First-principles data

[ωB97X] Ba3RhC3N3 (space group P63/m, hexagonal): calculated band gap = 4.78 eV
[HSE06 hybrid DFT] Cr4SbP7 (space group P1, triclinic), under 20 GPa: calculated band gap = 0.00 eV
[DFT-LDA] EuLiP (europium lithium phosphide) (space group P63/mmc, hexagonal): calculated band gap = 0.00 eV
[WC] SrCaRu2O6 (strontium calcium ruthenium oxide) (space group P4/mmm, tetragonal): calculated band gap = 0.00 eV
[MGGAC] Ag2SnS2Te (space group Imm2): calculated band gap = 0.91 eV
[OFR2] LaZnGe (lanthanum zinc germanide) (space group P63/mmc, hexagonal), in the CaZnGe lattice: calculated band gap = 0.00 eV
[MN12-SX] LaZnPb (space group P63mc): calculated band gap = 0.00 eV
[HSE06 hybrid DFT] MgAsP (space group C222, orthorhombic): calculated band gap = 1.76 eV
[BEEF-vdW] niobium gallium carbide MAX phase (space group P63/mmc, hexagonal), +1% [0001] uniaxial strain: calculated band gap = 0.00 eV
[GGA-PBEsol] TiCr2AlC2 (chromium titanium aluminium carbide) (space group P63/mmc, hexagonal), under 20 GPa: calculated band gap = 0.00 eV
[rev-vdW-DF2] In7GaTe3Se5 (space group P3m1, trigonal), under 4.5 GPa (remark: doubtful: the gap is so narrow that the bands may be crossed or inverted): calculated band gap = 0.13 eV
[WC] Sn8GePb7 (space group P-4, tetragonal), -2.4% equibiaxial strain in (110), other strain components zero: calculated band gap = 0.00 eV
[DFT-LDA] A15 V3Pt, -1% isotropic strain within the (001) plane: calculated band gap = 0.00 eV; vs observed: unstrained V3Pt (Pm-3n): band gap = 0 eV (a metal, no gap)
[HSE03] Y2S2Se (space group C2/m, monoclinic): calculated band gap = 2.03 eV
[rSCAN] VPtS2Te2 (space group P2/m, monoclinic): calculated band gap = 0.00 eV
[HSE06 hybrid DFT] VRe3Te8 (vanadium rhenium telluride) (space group R-3m, rhombohedral), in the VMn3Te8 lattice: calculated band gap = 0.00 eV
[B1WC] TeSeO4 (space group C2, monoclinic): calculated band gap = 3.13 eV
[HSE06+D3] C3H9ClSn (space group P21/m, monoclinic), under 2 GPa: calculated band gap = 6.19 eV
[HSE06 hybrid DFT] Ti3VC2P2 (space group P-3m1, trigonal), +2.4% [0001] uniaxial strain: calculated band gap = 0.00 eV
[SCAN+rVV10] TiNb2Si2 (titanium niobium silicide) (space group P4/mbm, tetragonal), -2.25% isotropic strain within the (001) plane: calculated band gap = 0.00 eV
[B1WC] Sr3Ca3HfO8 (strontium calcium hafnium oxide) (space group C2/m, monoclinic), +2% [001] uniaxial strain: calculated band gap = 5.23 eV
[GGA-PBEsol] wurtzite germanium carbide (space group P63mc, hexagonal): calculated band gap = 2.27 eV
[HSE06 hybrid DFT] wurtzite gallium(III) phosphide (space group P63mc, hexagonal), +1.5% [1-100]/[0001] shear strain: calculated band gap = 2.16 eV; vs observed: GaP (wurtzite, P63mc): band gap = 2.13 eV (nanostructure, 4 K)
[HSE06 hybrid DFT] PbGe7SeTe7 (space group Cm): calculated band gap = 0.72 eV
[LAK] intermetallic Zr3Ga4 (space group Immm, orthorhombic): calculated band gap = 0.00 eV
[GGA-PBEsol] Ca3GeO (space group Imma, orthorhombic), +2% strain along [100], no Poisson relaxation: calculated band gap = 0.00 eV; vs observed: Ca3GeO (Imma): optical gap = 0.8 eV (from a Tauc plot for a direct gap, at room temperature, by diffuse reflectance, on a pressed powder)
[HSE06 hybrid DFT] CsHgTlCl6 (cesium mercury thallium chloride) (space group P312, trigonal): calculated band gap = 3.39 eV
[HSE06 hybrid DFT] CdPb4S5 (cadmium lead sulfide) (space group I4/mmm, tetragonal), in the CdPb4Se5 lattice: calculated band gap = 1.66 eV
[HSE06 hybrid DFT] InWN3 (indium tungsten nitride) (space group Pmc21, orthorhombic), +3% equibiaxial strain in (001), other strain components zero: calculated band gap = 1.79 eV
[HSE06+D3] Mg2CdSn3O6 (magnesium cadmium tin oxide) (space group Cm, monoclinic): calculated band gap = 2.50 eV
[HSE06 hybrid DFT] Ag (space group Fm-3m), +0.75% biaxial strain in the (110) plane: calculated band gap = 0.00 eV; vs observed: unstrained Ag (Fm-3m): band gap = 0 eV (a metal, no gap)
[GGA-PBEsol] MgZnS2 (magnesium zinc sulfide) (space group P1, triclinic), P1-ordered: calculated band gap = 2.52 eV